## Cl4MnNi, freestanding sheet, on the lattice of CdNiCl4
r2SCAN+rVV10 results
magnetic moment: 1.2 μ_B/atom

## GaIn2Sb4Tl (space group Pm)
PET-OMat-S (machine-learned potential) results
Voigt–Reuss–Hill shear modulus: 17.59 GPa
polycrystalline Young's modulus (Hill): 45.54 GPa

## Li2CoCl4 (space group Cmmm)
r2SCANh results
max. atomic spin moment m_s: 2.649 μ_B
experiment: ordered moment = 2.1 μB (for Co, 1.5 K, zero-field neutron powder diffraction)

## As2Mg4P2Pb (space group P4/mmm)
PBEsol results
calculated band gap E_g: 0.0 eV

## InN2Sc (space group C2/m), +1.6% biaxial strain in the (001) plane
r2SCAN+rVV10 results
m_h* (harmonic average over directions): 0.566 mₑ

## HSbTe3 (space group R-3)
vdW-DF-cx results
formation enthalpy: 0.2 eV per atom

## O9RuSr3TiZr (space group P3m1), -0.8% uniaxial strain along [0001]
PBEsol results
magnetic moment: 0.1 μ_B/atom

## MgO2Zn (space group P3m1)
PBE results
static relative permittivity: 8

## Sr2InNbO6 (space group Amm2)
PBE results
formation enthalpy: -2.6 eV per atom

## C3GePb4 (space group P-4m2), +2% biaxial strain in the (001) plane, other dimensions held
r2SCAN results
near-Fermi-level density of states (DOS, window half-width ≈ 0.2 eV): 0.187 states/eV per atom
mean in-plane stress σ_∥ (positive = tensile): 2.920 GPa

## GaInO3 (space group R3c)
GW (G0W0 from PBEsol) results
calculated band gap E_g: 3.1 eV
experiment: GaInO3 (β-Ga2O3 type, C2/m): band gap = 3.3 eV (approximate)

## N2TaV (space group P3m1), -2% uniaxial strain along [0001]
WC results
near-Fermi-level density of states (DOS, window half-width ≈ 0.4 eV): 0.548 states/eV per atom